[r2SCAN] RbBrF6 (R-3m), -1.5% biaxial strain in the (10-10) plane: strain energy per atom = 0.898 meV per atom, mean biaxial stress (tension positive) = -0.610 GPa
[r2SCAN+D3(BJ)] Cu2TeI2Br4 (P-1): highest Γ-point phonon frequency of the simulation cell = 201.7 cm^-1, E_mix (ref. Cu2TeBr6 and Cu2TeI6, both R-3) = 4.218 meV per atom
[HSE06] BiTaS4 (I4_1/a): volume per atom = 23.7 Å³/atom
[PBEsol] Pb3Sn2SeTe4 (R-3m): Voigt–Reuss–Hill shear modulus = 29.28 GPa, VRH Young's modulus = 72.81 GPa, elastic stiffness constant C11 = 84.91 GPa, elastic stiffness constant C12 = 20.81 GPa, elastic stiffness constant C13 = 36.28 GPa
[rev-vdW-DF2] CaPtN (P4/mmm): lowest zone-center optical phonon frequency (negative if imaginary) = 140.3 cm^-1
[optPBE-vdW] PbNi2Sn2O7 (I4/mmm) (remark: not the ground state): formation energy = -1.29 eV/atom
[AM05] Cd2HgZnS4 (P3m1): harmonic average of the effective mass of holes over crystal directions = 0.296 m_e, Voigt–Reuss–Hill shear modulus = 18.99 GPa, VRH Young's modulus = 51.47 GPa, elastic stiffness constant C11 = 83.37 GPa, elastic stiffness constant C12 = 47.50 GPa
[HSE06] SrAl2S4 (I422), under biaxial strain of +1.6% in the (110) plane: lowest zone-center optical phonon frequency (negative if imaginary) = 59.59 cm^-1
[r2SCAN] CaAgO2 (P4/mmm), keeping the SrAgO2 lattice (remark: without LO-TO splitting): highest-frequency Γ mode without LO–TO splitting = 569 cm^-1
[r2SCAN] Ti2NbIr9 (P-3m1): volume per atom = 14.5 Å³/atom
[r2SCAN] CdHg3ZnS5 (R3m), at 1.5 GPa: lattice parameter a = 4.057 angstrom, lattice constant c = 50.47 angstrom, D_calc = 6.507 g cm⁻³, mean NN distance = 2.464 angstrom, shortest Cd–neighbor distance in the first coordination shell = 2.507 angstrom, longest Cd–neighbour distance in the first coordination sphere = 2.511 angstrom
[PBE0] γ-GaSe: computed band gap Eg = 2.52 eV; vs measured: band gap 2.1 eV (Photoluminescence)